Simulation summary

MgZnSeTe (R3m), +0.8% biaxial strain in the (0001) plane / r²SCAN / lattice constant a 4.309 Å / lattice constant c 20.78 Å / density 4.415 g/cm³ / mean distance to the nearest neighbour 2.546 Å / shortest distance from Mg to its first shell of neighbours 2.596 Å / longest distance from Mg to its first shell of neighbours 2.813 Å
1T-tin diselenide, under uniaxial strain of +0.75% in the [1-100] direction / r²SCAN+D3(BJ) / lattice constant a 3.845 Å / lattice constant c 6.212 Å / density 5.803 g/cm³ / mean distance to the nearest neighbour 2.711 Å / shortest distance from Sn to its first shell of neighbours 2.711 Å / longest distance from Sn to its first shell of neighbours 2.722 Å; vs expt.: unstrained SnSe2 (P-3m1): a = 3.808, c = 6.129 Å (powder X-ray diffraction); unstrained SnSe2 (trigonal, P-3m1): density = 6.01 g/cm³
CuAuCdGeS3Te (P1), under 4 GPa / HSE06 / lattice constant a 5.713 Å / lattice constant c 6.678 Å / density 6.356 g/cm³ / mean distance to the nearest neighbour 2.329 Å / shortest distance from Cu to its first shell of neighbours 2.265 Å / longest distance from Cu to its first shell of neighbours 2.579 Å
Ti3NbN (Pm-3m) / r²SCAN / lattice constant a 4.167 Å / density 5.749 g/cm³ / mean distance to the nearest neighbour 2.256 Å / mean distance from N to its 6 nearest neighbours 2.084 Å
MgOF (C2/m) / r²SCAN / lattice constant a 6.786 Å / lattice constant b 3.257 Å / lattice constant c 5.364 Å / density 3.334 g/cm³ / mean distance to the nearest neighbour 1.853 Å / β of the conventional cell 94.66 °
Be2SnGeP2As2 (C2) / r²SCAN / lattice constant a 7.635 Å / lattice constant b 10.87 Å / lattice constant c 5.398 Å / density 4.412 g/cm³ / mean distance to the nearest neighbour 2.269 Å / β of the conventional cell 134.9 °
Ti4CoPd (P4/mmm) / GGA-PBEsol / lattice constant a 2.992 Å / lattice constant c 9.828 Å / density 6.735 g/cm³ / mean distance to the nearest neighbour 2.640 Å
La3AuS6 (P-1), -1.2% biaxial strain in the (001) plane / HSE06 / lattice constant a 4.509 Å / lattice constant b 6.767 Å / lattice constant c 8.664 Å / density 5.205 g/cm³ / mean distance to the nearest neighbour 2.595 Å / shortest distance from S to its first shell of neighbours 2.352 Å
Ti3InAl2 (P4/mmm) / r²SCAN / lattice constant a 2.883 Å / lattice constant c 12.28 Å / density 5.084 g/cm³ / mean distance to the nearest neighbour 2.819 Å
Sr2Bi2O7 (Imma) / HSE06 / lattice constant a 7.774 Å / lattice constant b 10.78 Å / lattice constant c 7.871 Å / density 7.101 g/cm³ / mean distance to the nearest neighbour 2.140 Å / shortest distance from Sr to its first shell of neighbours 2.399 Å
InGa5B2Sb8 (R3m), under uniaxial strain of -1% in the [11-20] direction / r²SCAN / lattice constant a 4.222 Å / lattice constant c 83.64 Å / density 5.668 g/cm³ / mean distance to the nearest neighbour 2.522 Å / shortest distance from Ga to its first shell of neighbours 2.603 Å / longest distance from Ga to its first shell of neighbours 2.646 Å
Nb4CN3 (Pm) / r²SCAN / lattice constant a 5.350 Å / lattice constant b 3.088 Å / lattice constant c 6.050 Å / density 7.391 g/cm³ / mean distance to the nearest neighbour 2.054 Å / β of the conventional cell 106.9 °
AgAuS2 (C2/m), under uniaxial strain of +1% in the [100] direction / r²SCAN+D3(BJ) / lattice constant a 7.597 Å / lattice constant b 3.518 Å / lattice constant c 6.562 Å / density 7.619 g/cm³ / mean distance to the nearest neighbour 2.391 Å / shortest distance from Ag to its first shell of neighbours 2.442 Å
MnFe2Rh (I4/mmm) / GGA-PBEsol (remark: doubtful: the run may have ended in a false, metastable or unconverged electronic or spin state) / lattice constant a 3.539 Å / lattice constant c 6.994 Å / density 10.22 g/cm³ / mean distance to the nearest neighbour 2.488 Å
Cu3PSe4 (P-43m) / r²SCAN / lattice constant a 5.473 Å / density 5.443 g/cm³ / mean distance to the nearest neighbour 2.347 Å
alpha-calcium, under uniaxial strain of -1.5% in the [111] direction / r²SCAN / lattice constant a 5.547 Å / density 1.560 g/cm³ / mean distance to the nearest neighbour 3.900 Å / shortest distance from Ca to its first shell of neighbours 3.900 Å / longest distance from Ca to its first shell of neighbours 3.945 Å / mean transverse strain 0.225 %; vs expt.: unstrained Ca (Fm-3m): a = 5.58 Å; unstrained Ca (fc cubic, Fm-3m): density = 1.55 g/cm³ (293 K)
LiCu3TiTe4 (P-43m), ε_biax = +1.5% in the (111) plane / r²SCAN / lattice constant a 6.120 Å / density 5.479 g/cm³ / mean distance to the nearest neighbour 2.618 Å / shortest distance from Cu to its first shell of neighbours 2.621 Å / longest distance from Cu to its first shell of neighbours 2.648 Å / strain normal to the (111) plane -1.391 %; vs expt.: unstrained LiCu3TiTe4 (P-43m): a = 5.983 Å (single crystal, 293 K, single-crystal X-ray diffraction)
Cd3Zn2Se4Te (Cm) / HSE06 / lattice constant a 22.14 Å / lattice constant b 4.275 Å / lattice constant c 6.078 Å / density 5.470 g/cm³ / mean distance to the nearest neighbour 2.554 Å / β of the conventional cell 105.8 °
VClBr3 (Pmn2_1), under 3 GPa / r²SCAN+D3(BJ) / lattice constant a 7.336 Å / lattice constant b 6.140 Å / lattice constant c 5.956 Å / density 4.037 g/cm³ / mean distance to the nearest neighbour 2.212 Å / shortest distance from V to its first shell of neighbours 2.130 Å
Ta3WCo2 (Fmm2), +1.5% biaxial strain in the (001) plane / r²SCAN / lattice constant a 4.976 Å / lattice constant b 8.731 Å / lattice constant c 8.372 Å / density 15.42 g/cm³ / mean distance to the nearest neighbour 2.555 Å / shortest distance from W to its first shell of neighbours 2.613 Å
rhombohedral Bi2Te3 (R-3m), at 3 GPa / r²SCAN+D3(BJ) / lattice constant a 4.316 Å / lattice constant c 30.10 Å / density 8.214 g/cm³ / mean distance to the nearest neighbour 3.063 Å / shortest distance from Te to its first shell of neighbours 3.028 Å / longest distance from Te to its first shell of neighbours 3.201 Å; vs expt.: Bi2Te3 (rhombohedral, R-3m) at ambient pressure: a = 4.384, c = 30.45 Å (X-ray powder diffraction); Bi2Te3 (tetradymite, R-3m) at ambient pressure: density = 7.73 g/cm³
ordered AlSb0.75As0.25 (R-3m), under 4.5 GPa / r²SCAN / lattice constant a 3.830 Å / lattice constant c 39.50 Å / density 5.442 g/cm³ / mean distance to the nearest neighbour 2.720 Å / shortest distance from Al to its first shell of neighbours 2.623 Å / longest distance from Al to its first shell of neighbours 2.838 Å
MgZn4SeTe4 (R3m), under 4 GPa / r²SCAN / lattice constant a 4.201 Å / lattice constant c 51.84 Å / density 5.501 g/cm³ / mean distance to the nearest neighbour 2.548 Å / shortest distance from Te to its first shell of neighbours 2.579 Å / longest distance from Te to its first shell of neighbours 2.719 Å
PdTeSe (P21/c), -0.8% uniaxial strain along [010] / r²SCAN+rVV10 / lattice constant a 6.882 Å / lattice constant b 6.207 Å / lattice constant c 6.389 Å / density 7.621 g/cm³ / mean distance to the nearest neighbour 2.542 Å / shortest distance from Se to its first shell of neighbours 2.383 Å
MnP-type nickel monosilicide (Pnma) / r²SCAN / lattice constant a 5.136 Å / lattice constant b 3.323 Å / lattice constant c 5.579 Å / density 6.054 g/cm³ / mean distance to the nearest neighbour 2.264 Å; vs expt.: a = 5.178, b = 3.331 Å (orthorhombic Pnma, Pnma setting, powder XRD, on the paper's own axes), density = 5.93 g/cm³
TaVCu6Zn4 (I4/mmm), at 10 GPa / r²SCAN / lattice constant a 3.681 Å / lattice constant c 21.42 Å / density 10.01 g/cm³ / mean distance to the nearest neighbour 2.531 Å / shortest distance from Cu to its first shell of neighbours 2.516 Å / longest distance from Cu to its first shell of neighbours 2.658 Å
Pt2Pd3 (I4/mmm), ε_biax = +1.5% in the (110) plane / r²SCAN / lattice constant a 2.759 Å / lattice constant c 19.89 Å / density 15.57 g/cm³ / mean distance to the nearest neighbour 2.758 Å / shortest distance from Pd to its first shell of neighbours 2.757 Å / longest distance from Pd to its first shell of neighbours 2.815 Å
Ga2Al5As7 (R3m) / r²SCAN / lattice constant a 4.013 Å / lattice constant c 68.78 Å / density 4.147 g/cm³ / mean distance to the nearest neighbour 2.456 Å
orthorhombic copper germanium selenide / r²SCAN / lattice constant a 3.985 Å / lattice constant b 11.72 Å / lattice constant c 5.540 Å / density 5.602 g/cm³ / mean distance to the nearest neighbour 2.386 Å / mean distance from Ge to its 4 nearest neighbours 2.440 Å; vs expt.: a = 5.589, c = 5.485 Å (298 K, on the paper's own axes), density = 5.57 g/cm³
1T-titanium ditelluride, under uniaxial strain of +1% in the [1-100] direction / r²SCAN+D3(BJ) / lattice constant a 3.807 Å / lattice constant c 6.520 Å / density 6.188 g/cm³ / mean distance to the nearest neighbour 2.761 Å / shortest distance from Te to its first shell of neighbours 2.761 Å / longest distance from Te to its first shell of neighbours 2.769 Å; vs expt.: unstrained TiTe2 (CdI2 type (C6), P-3m1): a = 3.77, c = 6.51 Å; unstrained TiTe2 (P-3m1): density = 6.24 g/cm³
Ruddlesden–Popper Sr3Ti2O7, ε_biax = +1.6% in the (001) plane / r²SCAN / lattice constant a 3.965 Å / lattice constant c 20.13 Å / density 4.939 g/cm³ / mean distance to the nearest neighbour 2.112 Å / shortest distance from Ti to its first shell of neighbours 1.932 Å / longest distance from Ti to its first shell of neighbours 1.983 Å; vs expt.: unstrained Sr3Ti2O7 (I4/mmm): a = 3.902, c = 20.371 Å (powder, X-ray diffraction)
γ′-gallium selenide (R-3m), under 2 GPa / HSE06+D3 / lattice constant a 3.728 Å / lattice constant c 23.42 Å / density 5.255 g/cm³ / mean distance to the nearest neighbour 2.432 Å / shortest distance from Ga to its first shell of neighbours 2.423 Å / longest distance from Ga to its first shell of neighbours 2.442 Å; vs expt.: GaSe (hexagonal, P63/mmc) at ambient pressure: density = 5.03 g/cm³